Simulation summary

tetragonal Sr3In2O5Se (No. 123) by EV93 → orientationally averaged electronic relative permittivity ε_r,∞ 4.623, n_avg (long-wavelength limit, mean over directions) 2.150
orthorhombic Sb5Ga3As8 (No. 25) by PBEsol → enthalpy of formation 0.14 eV/atom
rhombohedral Y4PdAu2Zn (No. 166), -1% uniaxial strain along [11-20] by HISS → density of electronic states g(E) within roughly 0.2 eV on either side of the Fermi level 0.419 states/eV per atom
trigonal InGa2Al3As6 (No. 156) by AM05 → calculated min. direct gap 0.299 eV
calcite-type FeBO3 (No. 167), -1% uniaxial strain along [0001] by PBEsol → total magnetic moment per atom 0.00 μB/atom
triclinic C2H6N10O2 (No. 2), at 4 GPa by HSE06+D3(BJ) → V/N 7.8 Å³/atom; vs lab value: C2H6N10O2 (P-1) at ambient pressure: volume 8.77 Å³/atom (298 K, diffraction)
trigonal MnIr3Al2 (No. 164), spins 90° spiral by PBEsol → maximum local spin moment 3.470 Bohr magnetons
hexagonal RuGe (No. 191), on the lattice of FeGe by LDA → density of electronic states g(E) within roughly 0.2 eV on either side of the Fermi level 1.135 states/eV per atom, maximum local spin moment 0.000 Bohr magnetons
monoclinic C4SeS5 (No. 7), at 2 GPa by rVV10 → harmonic average of the effective mass of holes over crystal directions 0.888 m₀
stannite Cu2CdSnSe4 (No. 121), -2% uniaxial strain along [100] by r2SCAN → V/N 24.5 Å³/atom; vs lab value: unstrained Cu2CdSnSe4 (I-42m): volume 24.26 Å³/atom (diffraction)
monoclinic Ge2Bi2Se5 (No. 8) by r2SCAN → CBM effective mass 0.17 m₀
orthorhombic Nb5B6 (No. 65), -0.8% biaxial strain in the (100) plane by r2SCAN → calculated band-gap energy 0.00 eV